Simulation summary

DFT (r2SCAN) run on Y4FeRuNi2 (I4/mmm) finished: lattice parameter a = 4.789 angstrom, unit cell dimension c = 13.31 angstrom, calculated density = 6.853 g/cm³, mean nearest-neighbour (NN) spacing = 2.906 angstrom, minimum first-shell coordination distance d_min of Fe = 2.905 angstrom, distance from iron to the furthest atom in its first coordination sphere = 2.905 angstrom
r²SCAN+SOC run on CaAgGa3 (I-4m2) finished: DOS near EF (about ±0.2 eV) = 0.322 states/eV per atom
SCAN+rVV10 run on Nb2CrMn (Fm-3m), -2% uniaxial strain along [001] finished: DOS near EF (about ±0.2 eV) = 0.813 states/eV per atom, mean Fermi velocity ⟨vF⟩ = 4.176 10⁵ m/s, energy relative to the unstrained structure = 6.881 meV per atom, axial stress under uniaxial loading (tensile positive) = -7.857 GPa
DFT (r2SCAN) run on Co2NiIn3 (C2/m) finished: lowest Γ-point phonon frequency excluding acoustic modes (imaginary reported as negative) = 47.90 cm^-1
DFT (r2SCAN) run on LaRhF6 (R-3) (remark: without LO-TO splitting) finished: highest optical phonon frequency at Γ = 576 cm^-1
GFN1-xTB (tight binding) run on Al4P2AsSb (P-4m2) finished: atomic volume = 22.2 Å³ per atom
EAM (force field) run on PdPt5Cu2 (I4/mmm) (remark: without LO-TO splitting) finished: highest optical phonon frequency at Γ = 222 cm^-1
DFT (PBEsol) run on InAlGaAs2Sb (Cm) finished: bulk modulus B0 = 57 GPa
PET-OMat-S (machine-learned potential) run on Hf2Mo (I4/mmm), on the lattice of Ti2Mo (remark: without LO-TO splitting) finished: highest optical phonon frequency at Γ = 191 cm^-1
SevenNet-l3i5 (machine-learned potential) run on HfTaF6 (Fm-3m) finished: atomic volume = 18.2 Å³ per atom
DFT (r2SCAN) run on NaBi2TaO6 (R3), ε_biax = -3% in the (10-10) plane finished: total (electronic + ionic) dielectric constant = 28.6
DFT (PBEsol) run on PbBiVO5 (P-1), at 10 GPa finished: lattice parameter a = 5.381 angstrom, cell length b = 6.712 angstrom, unit cell dimension c = 7.038 angstrom, calculated density = 8.613 g/cm³, mean nearest-neighbour (NN) spacing = 1.898 angstrom, minimum first-shell coordination distance d_min of O = 1.690 angstrom [observed: PbBiVO5 (P-1): a = 5.609, b = 7.111, c = 7.298 Å (298 K, X-ray and neutron diffraction, on the paper's own axes)]
HISS run on Nb2Cr (I4/mcm) finished: lowest Γ-point phonon frequency excluding acoustic modes (imaginary reported as negative) = -229.7 cm^-1
revPBE0 run on GaScIn2N4 (Cmmm) finished: calculated min. direct gap = 2.589 eV
hybrid DFT (HSE06) run on V2WTa2 (R-3m) (remark: doubtful: it includes the strain energy of another functional's geometry) finished: E_form = 0.03 eV atom⁻¹
WC run on BeAl2Te3Se (P1) (remark: doubtful: it includes the strain energy of another functional's geometry) finished: mixing enthalpy with respect to I-4 BeAl2Te4 and I-4 BeAl2Se4 = 13.09 meV per atom